{"formula": "TiMoC", "sg": "P3m1", "xc": "r2SCAN", "DOS near EF (about ±0.2 eV) [states/eV per atom]": 0.456, "average Fermi velocity [10⁵ m/s]": 2.039, "directionally averaged bare plasma frequency [eV]": 1.702, "ab-plane unscreened plasma frequency [eV]": 1.621, "free-carrier plasma energy in the c direction [eV]": 1.855, "(ρλ)_avg over directions [10⁻¹⁶ Ω m²]": 33.97}
{"formula": "ordered Hf0.5Zr0.5C", "sg": "R-3m", "xc": "PBE", "DOS near EF (about ±0.2 eV) [states/eV per atom]": 0.144}
{"formula": "AgLi intermetallic", "sg": "I41/amd", "xc": "PBEsol", "bulk resistivity at room temperature [micro-ohm cm]": 6.1}
{"formula": "ordered AlSb0.75P0.25", "sg": "P-43m", "xc": "PBEsol", "B0 [GPa]": 60}
{"formula": "AlYO3", "sg": "P3m1", "xc": "PBEsol", "me* [mₑ]": 0.38}
{"formula": "TiV2CN2", "sg": "P-6m2", "xc": "SevenNet-0 (machine-learned potential)", "minimum optical phonon frequency ω_min at the Γ point (imaginary modes negative) [cm^-1]": 40.31}
{"formula": "cubic magnesium silicide", "case": "+0.5% (110) biaxial strain", "xc": "HSE06", "calculated bandgap [eV]": 0.56, "measured": "unstrained Mg2Si (antifluorite, Fm-3m): band gap = 0.77 eV (0 K, indirect)"}
{"formula": "LaSnPb2 intermetallic", "sg": "P4/mmm", "xc": "LDA", "enthalpy of formation [eV atom⁻¹]": -0.56}
{"formula": "SiC", "sg": "P3m1", "case": "+2% uniaxial strain along [1-100]", "xc": "PET-OMAD-S (machine-learned potential)", "average volume per atom [Å^3/atom]": 10.9, "measured": "unstrained SiC (R3m): volume = 10.33 Å³/atom (diffraction)"}
{"formula": "titanium niobium molybdenum carbide TiNbMoC2", "sg": "R3m", "xc": "PBEsol", "B0 [GPa]": 244}
{"formula": "hafnium tantalum silicide HfTaSi", "sg": "Ima2", "xc": "PBEsol", "bulk resistivity at room temperature [micro-ohm cm]": 28.0}
{"formula": "gallium scandium indium nitride GaScIn2N4", "sg": "R-3m", "xc": "PET-OMAD-S (machine-learned potential)", "remark": "without LO-TO splitting", "top zone-centre optical mode [cm^-1]": 601}
{"formula": "lithium nitrate", "sg": "R-3c", "case": "+1.6% (0001) biaxial strain", "xc": "PBEsol", "lattice parameter along the a axis [Å]": 4.763, "lattice parameter c [Å]": 14.78, "ρ_calc [g cm⁻³]": 2.365, "mean distance to the closest neighbouring atom [Å]": 1.441, "minimum distance from O to its nearest neighbors [Å]": 1.261, "distance from O to its farthest first-shell neighbor [Å]": 1.261, "measured": "unstrained LiNO3 (R-3c): a = 4.692, c = 15.22 Å, density = 2.38 g/cm³ (given as specific gravity)"}
{"formula": "AgCuSn2 intermetallic", "sg": "P-3m1", "xc": "r2SCAN", "average volume per atom [Å^3/atom]": 20.9}
{"formula": "CaCu5-type YCu5", "xc": "PBEsol", "DOS near EF (about ±0.2 eV) [states/eV per atom]": 0.555, "directionally averaged bare plasma frequency [eV]": 5.787, "ab-plane unscreened plasma frequency [eV]": 4.680, "free-carrier plasma energy in the c direction [eV]": 7.527, "(ρλ)_avg over directions [10⁻¹⁶ Ω m²]": 9.740, "bulk resistivity × MFP, basal plane [10⁻¹⁶ Ω m²]": 13.49}
{"formula": "CaBr2", "sg": "Fm-3m", "xc": "revTPSS", "average volume per atom [Å^3/atom]": 30.4, "measured": "CaBr2 (Pnnm): volume = 32.74 Å³/atom (diffraction)"}
{"formula": "strontium magnesium nitride SrMg2N2", "sg": "P-3m1", "xc": "PBEsol", "hole effective mass (harmonic mean over directions) [mₑ]": 0.479}
{"formula": "gallium phosphide", "xc": "r2SCAN", "me* [mₑ]": 0.32, "measured": "electron mass = 0.25 m_e (n-type, cyclotron mass, B along [100], pulsed-field cyclotron resonance)"}
{"formula": "InGa2N3", "sg": "P3m1", "xc": "PET-OMAD-S (machine-learned potential)", "remark": "without LO-TO splitting", "top zone-centre optical mode [cm^-1]": 683}
{"formula": "wurtzite boron phosphide", "case": "at 8 GPa", "xc": "PBEsol", "average volume per atom [Å^3/atom]": 11.1, "measured": "BP (F-43m) at ambient pressure: volume = 11.68 Å³/atom (diffraction)"}
{"formula": "sodium indate", "sg": "P63/mmc", "xc": "PBEsol", "me* [mₑ]": 0.24}
{"formula": "lithium arsenide", "sg": "Fm-3m", "xc": "revPBE+D3(BJ)+SOC", "me* [mₑ]": 0.43}
{"formula": "Mo2RhAl5 intermetallic", "sg": "P4/mmm", "xc": "PBEsol", "DOS near EF (about ±0.2 eV) [states/eV per atom]": 0.742, "shear modulus (VRH average) [GPa]": 67.11, "E_Hill [GPa]": 176.8, "second-order elastic constant C11 [GPa]": 222.2, "second-order elastic constant C12 [GPa]": 156.4, "second-order elastic constant C13 [GPa]": 113.5}
{"formula": "rock-salt YSb", "sg": "Fm-3m", "case": "on the lattice of LaSb", "xc": "PBEsol", "remark": "without LO-TO splitting", "top zone-centre optical mode [cm^-1]": 117}